DFT results

Compound  Space group  System  Method  Remark  Result  measured
Au2PdIn  I-4m2  -  BLYP  -  density of states within about 0.2 eV of the Fermi level 0.393 states/eV per atom  -
CaMgAsBr  P4/nmm  -  LDA  -  hole mass (harmonic mean over directions) 0.916 m_e  -
Au3Cu  I4/mmm  -2.4% biaxial strain in the (100) plane  GGA-PBEsol  -  volume 15.6 Å³ per atom  unstrained Au3Cu (Pm-3m): volume 15.76 Å³/atom (diffraction)
B1 titanium carbide  -  +2% strain applied along the [111] axis  HSE  without LO-TO splitting  highest zone-center phonon frequency 525 cm⁻¹  -
CsScSTe  R3m  -  r²SCAN  -  mean electron effective mass 0.57 electron masses  -
NaGaSe₂  I4/mcm  -  r²SCAN  -  formation energy -1.00 eV per atom  -
solid hydrogen peroxide (HO)  -  under 4 GPa pressure  rVV10  -  calculated band gap 4.36 eV  -
Ag₃Co₃Se₅S  Cm  -  GGA-PBEsol  -  formation energy -0.22 eV per atom  -
Pb₇SnSe₈  Fm3̄m  -  PET-OMat-S (machine-learned potential)  -  volume 29.8 Å³ per atom  -
Y2CuZnAs2O2  P-4m2  -  PBEsol+U  -  density of states within about 0.2 eV of the Fermi level 0.188 states/eV per atom  -
Rb₂IBrF₂  Cmcm  -  HISS  -  bulk modulus 16 GPa  -
SrRuIrS₆  P312  -  SevenNet-l3i5 (machine-learned potential)  -  formation energy -0.54 eV per atom  -
LaIrSn₃  I4mm  -  GGA-PBEsol  -  resistivity times mean free path, ρλ (in the basal plane) 29.61 10⁻¹⁶ Ω m²; resistivity times mean free path, ρλ (along c) 21.24 10⁻¹⁶ Ω m²; Poisson's ratio (Hill average) 0.367; longitudinal speed of sound in a polycrystal 3.662 km/s; transverse speed of sound in a polycrystal 1.677 km/s; elastic Debye temperature 193.3 K  -
SrScIn  P4/nmm  -  PET-MAD-S 1.6 (machine-learned potential)  -  volume 32.3 Å³ per atom  -
Ba3PtAu2P3  R32  -  r²SCAN  -  density of states within about 0.2 eV of the Fermi level 0.162 states/eV per atom  -
Cd₈S₆TeSe  Pm  -  vdW-DF3-opt1  -  calculated smallest direct gap 0.729 eV  -